DFT results

| Crystal | Symmetry | System | Method | Remark | Result | observed |
|---|---|---|---|---|---|---|
| Zr3Te2Se | Cmcm | - | r2SCAN | - | calculated density 7.359 g/cm3; average nearest-neighbor distance 2.829 Å; unit-cell edge length a 11.10 Å; lattice parameter b 6.421 Å; cell parameter along the c axis 7.696 Å; avg. distance from Te to its 6 NNs 2.919 Å | - |
| ordered Mg0.75Zn0.25O | Imm2 | neutral copper interstitial (Cu(i)), 32-atom cell, from the pure elements | TPSS | doubtful: it includes the strain energy of another functional's geometry | E_f 5.22 eV | - |
| CoPt3 | P4/mmm | (110) face, 7.7 Å film | mTASK | - | spin polarisation near the Fermi level -25.24 %; max. atomic spin moment m_s 2.409 μ_B | - |
| PdTl2F6 | Fm-3m | (110) surface, 12.1 Å film | HSE03 | - | valence band maximum below the vacuum level 8.32 eV | - |
| Mg2SiO4 (magnesium orthosilicate) | P-3m1 | nickel dopant on a magnesium site (Ni(Mg)) (site 2 of 2), 1 in 12 | PBEsol+DMFT | - | max. long-lived d moment (PM state) 1.875 μ_B; largest instantaneous d-electron local moment 1.907 μ_B | - |
| LaPbO2Cl | P2_1/m | barium dopant on a lanthanum site (Ba(La)), 1 in 6 | r2SCAN | - | unit-cell edge length a 7.015 Å; lattice parameter b 4.142 Å; cell parameter along the c axis 8.319 Å; average of the 4 shortest interatomic distances from the doping site 2.623 Å; volume change per atom 1.836 % | - |
| Ca2ZnCdAs2 | P2/m | - | HSE06 | - | formation enthalpy -0.81 eV/atom | - |
| TiSi2-type RuAl2 | - | titanium dopant on a ruthenium site (Ti(Ru)), 1 in 8 | r2SCAN | doubtful: the moment doesn't fit the electron count, so bands are partly filled on this k-mesh | total spin magnetic moment of the cell 3.625 μ_B; max. atomic spin moment m_s 1.443 μ_B | - |
| Ti4SnSiN2 | P-6m2 | As substituting for N, 1 in 8 | HSE06 | - | substitution energy E_sub 4.19 eV | - |
| manganese aluminate spinel | - | - | PBEsol | not the ground state | G_Hill 79.84 GPa; E_Hill 210.8 GPa; c11 267.0 GPa; c44 104.2 GPa; max. atomic spin moment m_s 4.367 μ_B; polycrystalline shear wave velocity 4.373 km s⁻¹ | shear modulus = 88.7 GPa (single crystal, Brillouin scattering), C11 = 271.3 GPa (single crystal, Brillouin scattering), C44 = 124.9 GPa (single crystal, Brillouin scattering), ordered moment = 3.58 μB (spinel, for Mn, 4.2 K, tetrahedral site, inversion 0.042, not corrected for inversion, neutron diffraction) |
| Cd2HgS2Te | I-4m2 | Zn substituting for Cd, 1 in 10 | evGW0@r²SCAN | - | calculated largest energy gap near the Fermi level 0.761 eV; calculated energy of the lowest unoccupied state relative to the highest occupied state 0.761 eV | - |
| Ru4Rh3 | P6_3/m | neutral ruthenium vacancy (V(Ru)) (next to 5 Rh and 7 Ru), 28-atom cell, Ru-rich | r2SCAN | - | E_f 2.15 eV | - |
| CuZn3Ga | Cmcm | - | r2SCAN | - | average DOS within approximately ±0.2 eV of the Fermi level 0.195 states/eV per atom | - |
| Y8Si5As | I-4 | neutral Y vacancy (site 1 of 2), 28-atom cell | r²SCAN+rVV10 | - | average DOS within approximately ±0.4 eV of the Fermi level 0.327 states/eV per atom | - |
| Cu2In2SeS3 | C2 | - | PBE0-1/3 | - | calculated bandgap 2.56 eV | CuInSe0.5S1.5 (alloy, I-42d): band gap = 1.33 eV (film, 295 K, optical transmission) |
| Cu3AgAl3 | P1 | - | r2SCAN | - | volume per atom 13.7 Å^3/atom | - |
| CaMgAu2 | R-3m | - | PET-OMAD-S (machine-learned potential) | - | formation enthalpy -0.65 eV/atom | - |
| PdAu2Zn6 | C2/m | - | HSE06 | doubtful: it includes the strain energy of another functional's geometry | formation enthalpy -0.32 eV/atom | - |
| AgInTe2 | Pna21 | (010) surface, 4.5 Å film | N12-SX | - | calculated E_g^dir 2.482 eV | bulk AgInTe2 (I-42d): smallest direct gap = 1.12 eV (300 K, absorption) |
| Rh8Cu | I4/mmm | - | mBEEF | doubtful: it includes the strain energy of another functional's geometry | formation enthalpy 0.06 eV/atom | - |
| Pd5CuSn2 | Pbam | - | r2SCAN | - | average DOS within approximately ±0.4 eV of the Fermi level 0.356 states/eV per atom | - |
| skippenite (Bi2Se2Te) | - | silicon dopant on a selenium site (Si(Se)), 1 in 14 | PBEsol+D3(BJ) | doubtful: it includes the strain energy of another functional's geometry | substitution energy E_sub 2.02 eV | - |
| Ag3Cu7 | P4/mmm | (101) face, 5.6 Å film | PBEsol | - | surface energy per unit area 1.59 J m-2 | - |
| Ti3B2 | P4/mbm | neutral C interstitial, 30-atom cell | HSE06 | - | average DOS within approximately ±0.4 eV of the Fermi level 0.628 states/eV per atom | - |